compound & space group & system & experiment & theory & remark & result \\
\hline
hexagonal CaZnSi & P6$_{3}$/mmc & - & - & PBE & - & crystallographic density D$_{x}$ 3.47 g/cm³; atomisation energy per atom 2.98 eV atom⁻¹; D(E$_{F}$) 0.17 per eV per atom \\
tetragonal VO(AsO$_{4}$) & P4/n & - & - & r2SCAN+U+rVV10 & - & crystallographic density D$_{x}$ 4.17 g/cm³; signed distance to the hull of all other phases (positive above) 8 meV/atom \\
Ga4SeS5 & Pmm2 & - & - & a fit to the RPA's screening (on r2SCAN's bands) & - & inverse screening length 1.25 Å⁻¹ \\
SrPdSi3 & I4mm & - & - & PBE & - & mean atomic volume 18.9 Å³/atom \\
HfRe2B & Pnma & - & - & r²SCAN & - & mean atomic volume 13.7 Å³/atom \\
orthorhombic YInN$_{2}$ & Pna2$_{1}$ & - & - & HSE06 & - & theoretical bandgap energy 2.54 eV \\
tetragonal Zr$_{3}$O$_{4}$SeS & P4mm & - & - & r2SCAN+D4 & - & net magnetization 0.00 μB/atom \\
orthorhombic Ba$_{3}$Lu$_{2}$O$_{6}$ & Pmmn & - & - & r²SCAN & - & enthalpy of formation -3.24 eV atom⁻¹ \\
tetragonal K$_{2}$LiMnF$_{6}$ & I4/mmm & - & - & r2SCAN+U & - & compression modulus 52 GPa \\
ScGaO3 & P63/mmc & - & - & HSE06 & - & enthalpy of formation -2.83 eV atom⁻¹ \\
K2TeO4 & I4/mmm & gap: HSE06 & - & the Bethe-Salpeter equation (on r2SCAN's bands) & - & BSE binding energy of the lowest singlet exciton 0.881 eV; exciton singlet–triplet splitting 299.9 meV \\
YSAG (Y$_{3}$Sc$_{2}$Al$_{3}$O$_{12}$) & - & - & volume 11.55 Å³/atom (diffraction) & r²SCAN & - & mean atomic volume 11.7 Å³/atom \\
orthorhombic HfTa$_{2}$CAs & Cmcm & - & - & r²SCAN & - & net magnetization 0.00 μB/atom \\
trigonal NiTc$_{2}$O$_{8}$ & P$\bar{3}$m1 & - & - & r2SCAN+U & the magnetic order is undecided & net magnetization 0.18 μB/atom \\
monoclinic Ag$_{2}$CO$_{3}$ & C2/c & - & Ag2CO3 (P21/m): optical gap 2.36 eV (from a Tauc plot for an indirect gap, at an unstated temperature, by diffuse reflectance, on a powder) & HSE06 & - & theoretical bandgap energy 2.08 eV \\
Cr2SiO5 & C2/c & - & - & r2SCAN+U & - & largest altermagnetic band splitting 0.25 eV; average altermagnetic spin splitting 0.059 eV; energy of the lowest non-altermagnetic order relative to the lowest altermagnetic order 3.9 meV per magnetic atom \\
rhombohedral LuAc$_{3}$Te$_{6}$ & R$\bar{3}$c & - & - & HSE06 & - & theoretical bandgap energy 1.65 eV \\
rhombohedral Ir$_{4}$PtB$_{2}$ & R$\bar{3}$m & - & - & r²SCAN & - & mean atomic volume 12.3 Å³/atom \\
Li2InAlS4 & I-4 & - & - & DD-r2SCANH with spin-orbit coupling & - & theoretical bandgap energy 4.93 eV \\
orthorhombic RbPdCrF$_{6}$ & Amm2 & - & - & r2SCAN+U & - & mean atomic volume 16.0 Å³/atom \\
hexagonal Sc$_{6}$FePb$_{2}$ & P$\bar{6}$2m & - & - & PBEsol & - & net magnetization 0.00 μB/atom \\
trigonal Eu$_{4}$O$_{3}$Br$_{2}$ & P$\bar{3}$m1 & - & - & PBE & - & mean atomic volume 22.3 Å³/atom \\
Na4Ni3InO8 & C2/m & - & - & r²SCAN & - & enthalpy of formation -1.46 eV atom⁻¹ \\
GdPt3Cd4 & Immm & - & - & r²SCAN & - & enthalpy of formation -0.54 eV atom⁻¹ \\